When AlIn<sub>4</sub>GaP<sub>4</sub>As<sub>2</sub> (space group Cm, #8) is calculated with HSE06, the volume per atom is 25 A^3/atom.
We ran SevenNet-0 (machine-learned potential) on SmPtSi (space group I41md) and found that its volume per atom is 21 A^3/atom.
When BaSb<sub>2</sub>AlGaO<sub>7</sub> (space group R3, #146) is calculated with HSE06, the volume per atom is 18 A^3/atom.
As measured, VSe (P63/mmc) has a volume of 16.59 Å³/atom (diffraction). When VSe (space group Pnma, #62) is calculated with r2SCAN, the volume per atom is 16 A^3/atom.